First-principles data

DFT-PBEsol run on Pb2Ge5C (P3m1), keeping the Sn2Ge5C lattice finished: average nearest-neighbour interatomic distance = 2.378 Å, avg. 1NN shell distance (Pb site) = 2.565 Å
DFT-HSE06 run on ordered SnS0.25Se0.75 (P4/mmm), keeping the Ge4SSe3 lattice finished: calculated VBM–CBM gap = 0.00 eV; vs observed: unstrained SnS0.25Se0.75 (alloy, Pnma): band gap 0.94 eV (300 K)
DFT (LDA) run on Ca2HfRuO6 (I4/m) finished: DOS near E_F (about ±0.2 eV) = 0.297 states/eV per atom, spin polarisation of the electronic states near the Fermi level = -85.30 %, highest spin moment of any atom = 1.325 μ_B
DFT-PBEsol run on ordered Mg0.5Cd0.5Cl2, two-dimensional (2D) nanosheet, ε_yy = +2%, other strain components zero, y in-plane and ⊥ shortest lattice vector finished: VBM depth below vacuum = 7.97 eV